First-principles data

## InYTe₂ in R3̄m, no. 166, (0001)-oriented surface
r²SCAN+rVV10 results
surface energy per unit area: 0.27 J/m^2

## TaTiTlO₅ in Pnma, no. 62
HSE06+D3 results
net spin moment: 0.00 μB/atom

## Y2CS in P63/mmc
HSE06 results
theoretical band gap Eg: 0.58 eV

## Pd₂P₃S in Pbcn, no. 60, (100)-oriented surface
r²SCAN+rVV10 results
surface energy per unit area: 0.26 J/m^2

## ZnCdMg₃₀O₃₂ in P4/mmm, no. 123
r2SCAN results
lattice thermal conductivity along the most conductive direction at 300 K (BTE, r2SCAN): 21.61 W m⁻¹ K⁻¹

## GaLiSi₂As₄ in I4̄2m, no. 121, (100)-oriented surface
r2SCAN results
ionization potential (IP): 4.71 eV

## NO₃SBF₄ in P1̄, no. 2
HSE06 results
theoretical minimum direct band gap: 3.18 eV

## GaSiS in R-3m
HSE06 results
smallest HSE06 direct gap between the first and second conduction bands near the band edge (up to 5 eV): 0.47 eV
limited electron density-of-states effective mass (HSE06): 0.22 mₑ

## TiMnGeO₅ in P1̄, no. 2, (100)-oriented surface
r²SCAN+U results
ionization potential (IP): 5.75 eV

## NbTaLa₂O₂N₄ in P1, no. 1
r2SCAN results
density: 7.94 g cm⁻³
energy relative to competing phases: 10 meV per atom
atomisation energy per atom: 6.89 eV/atom

## Cd₃HgSe₄ in Pmn2₁, no. 31, (100)-oriented surface
r²SCAN+rVV10 results
surface energy per unit area: 0.39 J/m^2

## Co₃Mn₂VGe₃ in Pnma, no. 62
r2SCAN results
shear modulus G: 69 GPa
Young's modulus E: 180 GPa

## PdCu3Zn4 in I4/mmm
r²SCAN, from the optical spectrum results
plasma frequency ωp of the free electrons: 7.78 eV

## KAuH3 in I4/mmm, (100) surface
r²SCAN+rVV10 results
surface energy per unit area: 0.31 J/m^2

## ilmenite-type TaLiO₃
HSE06 results
theoretical minimum direct band gap: 6.14 eV
theoretical SOC-corrected band gap: 6.09 eV
measured: TaLiO3 (R3c): smallest direct gap 4.9 eV (298 K), band gap 4.64 eV (optical absorption edge)

## CaSnS3 in Pnma
HSE06+D3 results
theoretical minimum direct band gap: 1.90 eV
theoretical SOC-corrected band gap: 1.51 eV
density: 4.16 g cm⁻³
energy relative to competing phases: 31 meV per atom
measured: CaSnS3 (orthorhombic, Pnma): band gap 1.72 eV (film)

## Tl2SiTe3 in P21/c
HSE06 results
theoretical minimum direct band gap: 1.16 eV

## Ca₇Si₁₆O₃₉ in R3, no. 146
an optimally tuned hybrid (PBE-based) results
min. direct gap minus Eg (optimally tuned hybrid DFT): 0.00 eV
tuned SR EXX fraction: 26.9 %
spread Ω of the Wannier function used in the optimal tuning: 1.90 Å²

## PtPHSe in Pc, (100) surface
r2SCAN results
surface energy per unit area: 0.09 J/m^2

## Zr₄N₃H in Pm3̄m, no. 221
r2SCAN results
net spin moment: 0.00 μB/atom

## Fe₂Mn₂ThP₁₂ in C2/m, no. 12
r2SCAN results
heat of formation: -0.54 eV/atom

## Mg2NiO3 in P63/mmc, temperature: 300
r²SCAN+U results
four-phonon contribution to the total scattering rate of heat-carrying phonons at 300 K (BTE, r2SCAN+U): 6.9 %
phonon mean free path at 50% cumulative lattice thermal conductivity at 300 K (BTE, r2SCAN+U): 14.9 nm

## Ir₃SbTe₂ in P3̄m1, no. 164
r²SCAN+D4 results
net spin moment: 0.00 μB/atom

## CaFe3Ti4O12 in Im-3
r²SCAN+U results
remark: without LO-TO splitting
maximum zone-center phonon frequency (no LO-TO splitting): 748 cm-1